First-principles data

AlBAs2 in P-3m1 was studied in PBE+D3(BJ), where its D(E) averaged from about 0.2 eV below to about 0.2 eV above E_F equals 0.338 states/eV per atom.
Within r²SCAN+D4, demicheleite-(I) (BiSI) in Pnma (+3% uniaxial strain along [010]) is found to have an average volume per atom of 32 Å³ per atom. When unstrained BiSI (Pnma) is measured, the volume is 29.62 Å³/atom (diffraction).
orthorhombic VGaHg4O8 in #22 was studied in vdW-DF-C09 (remark: doubtful: the differences between the cells may be largely numerical noise or rounding), where its electron effective mass m* equals 0.40 mₑ.
Within r²SCAN+rVV10, BiSeI in Pnma is found to have an electron effective mass m* of 0.30 mₑ.